{"compound": "tetragonal Cu4Te2SeCl", "space_group": "I-42m, no. 121", "system": "pH: 0", "method": "a Pourbaix diagram (r2SCAN+rVV10, with tabulated energies of ions and oxides)", "thermodynamic driving force for aqueous decomposition at pH 0 and a potential of 0 V [eV atom⁻¹]": 0.17, "dissolved plus gaseous atom fraction on an O- and H-free basis (pH = 0, E = 0 V) [%]": 12, "volume ratio of oxygen-containing solid products to the parent phase at pH 0 and 0 V": 0.0}